DFT results

hexagonal VTiGe [P-62m] by HSE06 (remark: doubtful: it includes the strain energy of another functional's geometry) -> E_f -0.44 eV atom⁻¹
monoclinic Mg2Cd2Zn2TeSe5 [Pm] by LDA (remark: doubtful: it includes the strain energy of another functional's geometry) -> mixing enthalpy with respect to R3m MgCdZnTe3 and R3m MgCdZnSe3 32.19 meV atom⁻¹
CdCN2 [C2/m] by BEEF-vdW -> atomic volume 14.0 Å³ per atom [measured: CdCN2 (R-3m): volume 13.10 Å³/atom (diffraction)]
tetragonal ReNi8 [I4/mmm] by HSEsol -> atomic volume 10.5 Å³ per atom
monoclinic Mg2CdHgZnTe5 [Cm] by r2SCAN -> E_f -0.68 eV atom⁻¹
monoclinic MoTlOCl4 [C2] by rVV10 -> maximum site-projected spin moment 0.457 μB
W5Mo3 [Im-3m] by HSE06 -> calculated Eg 0.00 eV
rhombohedral ZnS [R3m], biaxially strained by +4.5% in the (0001) plane, cell otherwise fixed by r2SCAN+D3(BJ)-ATM -> E_strain 42.83 meV atom⁻¹, average in-plane stress (σxx + σyy)/2 (tensile > 0) 7.126 GPa
L12 AuPd3 [Pm-3m] by r2SCAN -> theoretical density 13.79 g cm⁻³, average nearest-neighbor distance 2.801 angstrom, unit cell dimension a 3.961 angstrom, mean distance between the palladium site and the 12 closest atoms 2.801 angstrom
triclinic InPS3Se [P1], uniaxially strained by +1.5% along [001] by evGW@r2SCAN -> calculated direct band gap 4.051 eV
Ba2IrZnO6 [Fm-3m], at 6 GPa by r2SCAN (remark: not the ground state) -> magnetic moment 0.30 μB/atom
trigonal Fe3Al2Si [P-3m1] by WC -> magnetic moment 0.16 μB/atom
monoclinic Mg2HfO4 [C2/m], (100) biaxial strain, ε = -2.25% by PBEsol -> softest optical mode frequency at q = 0 (negative if unstable) 149.9 1/cm, ⟨ε∞⟩ 3.451, direction-averaged n(0) 1.858
tetragonal WCu2Al [P4/mmm] by PET-OMAD-S (machine-learned potential) (remark: doubtful: it relaxed to a cell whose proportions differ from the given one's by over 8%) -> softest optical mode frequency at q = 0 (negative if unstable) 120.0 1/cm
monoclinic BaAs2 [P21/m], in the unit cell of CaAs2 by AM05 -> D(E) averaged from about 0.2 eV below to about 0.2 eV above EF 0.181 states/eV per atom
rhombohedral BaSr2Sc3Sn3H3 [R32] by MACE-MPA-0 (machine-learned potential) -> E_f -0.52 eV atom⁻¹
rhombohedral InGa3P2Sb2 [R3m], shear strain of +1.5% between the [11-20] and [1-100] directions by PBEsol -> softest optical mode frequency at q = 0 (negative if unstable) 27.18 1/cm
Y3MgPt4Sb4 [P-43m] by r2SCAN -> theoretical density 9.300 g cm⁻³, average nearest-neighbor distance 2.805 angstrom, unit cell dimension a 6.528 angstrom, avg. distance from Mg to its 4 NNs 2.761 angstrom, avg. distance from Y to its 4 NNs 2.849 angstrom
trigonal Ge2BO3Br [P321] by PBEsol -> C13 15.65 GPa, C33 56.15 GPa, C44 15.84 GPa, Poisson's ratio (Voigt–Reuss–Hill average) 0.300, polycrystalline longitudinal sound velocity 4.230 km s⁻¹, polycrystalline shear wave velocity 2.261 km s⁻¹
hexagonal ScPdGe [P-62m] by HSE03 -> atomic volume 17.1 Å³ per atom
orthorhombic Bi2OSe2 [Cmc21] by vdW-DF2 -> directional harmonic mean hole mass ⟨1/mh*⟩⁻¹ 0.800 mₑ
KPN2 [Fd-3m] by PET-OMat-S (machine-learned potential) -> Voigt–Reuss–Hill shear modulus 100.9 GPa, E_Hill 252.1 GPa, C11 241.9 GPa, C12 130.7 GPa, C44 150.3 GPa, Poisson's ratio (Voigt–Reuss–Hill average) 0.249
monoclinic SiO2 [C2] by BKS (force field) -> atomic volume 17.6 Å³ per atom [measured: SiO2 (P3221): volume 12.58 Å³/atom (298 K, diffraction)]
cubic Mg4ZnCd3Al4 [P-43m] by HSE06 (remark: without LO-TO splitting) -> highest Γ-point phonon frequency 249 1/cm